We ran GGA-PBE on potassium metatitanate (space group Cmcm) and found that its formation energy is -2.43 eV per atom. As measured, K2TiO3 (Cmcm) has a formation enthalpy of -2.781 eV/atom.

We ran r2SCAN+rVV10 on NiK$_2$Br$_6$ (space group P4/mnc, no. 128) and found that its formation energy is -1.09 eV per atom.

When CrMg$_3$S$_4$ (space group I4/mcm, no. 140) is calculated with HSE, the formation energy is -1.44 eV per atom.

We ran HSE on β-Na2S2 (space group P63/mmc) and found that its formation energy is -0.92 eV per atom. In the lab, it shows a formation enthalpy of -398 kJ/mol (powder, 298.15 K, experimental value quoted from the National Bureau of Standards tables).

When CrScO$_4$ (space group I4$_1$/amd, no. 141) is calculated with r²SCAN, the formation energy is -2.69 eV per atom.

We ran GGA-PBE on Hf$_2$SbS$_5$Br (space group P2$_1$/m, no. 11) and found that its formation energy is -1.18 eV per atom.

When OsW$_3$ (space group Pm$\bar{3}$n, no. 223) is calculated with GGA-PBE, the formation energy is 0.05 eV per atom.

We ran r2SCAN+rVV10 on Re$_3$InTe$_4$Br$_2$ (space group C2/m, no. 12) and found that its formation energy is -0.32 eV per atom.

When Rb2Co2O5 (space group C2/c) is calculated with r2SCAN+U, the formation energy is -1.21 eV per atom.

We ran r2SCAN+U on SrGdMoO4 (space group Cmc21) and found that its formation energy is -2.90 eV per atom.

When FeCsCl$_4$ (space group P2$_1$/c, no. 14) is calculated with r2SCAN+U+rVV10, the formation energy is -1.48 eV per atom.

When WMnSr$_2$O$_6$ (space group P2$_1$/c, no. 14) is calculated with r2SCAN+U+rVV10, the formation energy is -2.80 eV per atom.

We ran r²SCAN on LaSc4Al5 (space group R-3m) (no spin) and found that its formation energy is -0.40 eV per atom.

When TiCa$_4$N$_4$ (space group P$\bar{1}$, no. 2) (spin polarization neglected) is calculated with GGA-PBE, the formation energy is -1.07 eV per atom.

We ran GGA-PBE on Ba2CaIrO6 (space group Fm-3m) and found that its formation energy is -2.15 eV per atom.

We ran r2SCAN+U on Fe$_2$CdO$_4$ (space group R3m, no. 160) and found that its formation energy is -1.52 eV per atom. Experiment gives Fe2CdO4 (Fd-3m) a formation enthalpy of -1069.8 kJ/mol.